crystal, symmetry, case, method, remark, result, observed
IrAsI, -, "freestanding sheet, -1.5% in-plane biaxial strain", DFT-PBE, -, density of states within about 0.2 eV of the Fermi level 0.818 states/eV per atom, -
In2AlSb3, I-4m2, -, DFT (LDA), doubtful: the gap is so narrow that the bands may be crossed or inverted, computed band gap 0.04 eV, -
nitratine (NaNO3), R-3c, at 4 GPa, PET-OMat-S (machine-learned potential), without LO-TO splitting, highest zone-center phonon 1403 cm⁻¹, "NaNO3 (R-3c): highest zone-centre phonon 1384 cm⁻¹ (powder, film, micro-Raman)"
SnAuLi₂, "F4̄3m, no. 216", (111) plane strained biaxially by +2.4%, DFT-r2SCAN, -, lattice constant a 6.562 Å; density 7.754 g/cm³; mean distance to the nearest neighbour 2.766 Å; shortest distance from Au to its first shell of neighbours 2.751 Å; longest distance from Au to its first shell of neighbours 2.871 Å; strain normal to the (111) plane -0.836 %, unstrained SnAuLi2 (F-43m): a = 6.438 Å (diffraction)
Sn₂InAg₅, "Pmm2, no. 25", (010) plane strained biaxially by +0.8%, DFT-PBE, -, longest distance from In to its first shell of neighbours 3.291 Å; strain normal to the (010) plane -1.048 %, -
PbS, "I4/mmm, no. 139", -, rev-vdW-DF2, -, bulk modulus 57 GPa, PbS (Fm-3m): bulk modulus 52.9 GPa
Sn2Si3C5, Cm, +1.2% uniaxial strain along [010], MACE-MPA-0 (machine-learned potential), -, "energy relative to the unstrained cell 1.516 meV/atom; uniaxial stress, positive in tension 3.197 GPa", -
L12 Pt₃Ge, "Pm3̄m, no. 221", -, DFT-PBEsol, -, elastic constant C44 65.12 GPa; Poisson's ratio (Hill average) 0.392; longitudinal speed of sound in a polycrystal 4.158 km/s; transverse speed of sound in a polycrystal 1.754 km/s; elastic Debye temperature 239.4 K, -
EuNb6Cd2Sn4, P6/mmm, -, PBE+U, -, largest spin moment on one atom 6.710 μB, -
TiCo₆SiGe₅, "P6mm, no. 183", uniaxially strained by +0.75% along [0001], DFT-PBEsol, -, mean transverse strain -0.208 %, -
FeMgCaH₆, "F4̄3m, no. 216", (110) plane strained biaxially by -0.75%, SevenNet-0 (machine-learned potential), -, "energy relative to the unstrained cell -0.806 meV/atom; mean in-plane stress, positive in tension -0.310 GPa", -
HgCs₂Te, "Fm3̄m, no. 225", -, DFT-PBEsol, -, bulk modulus 14 GPa, -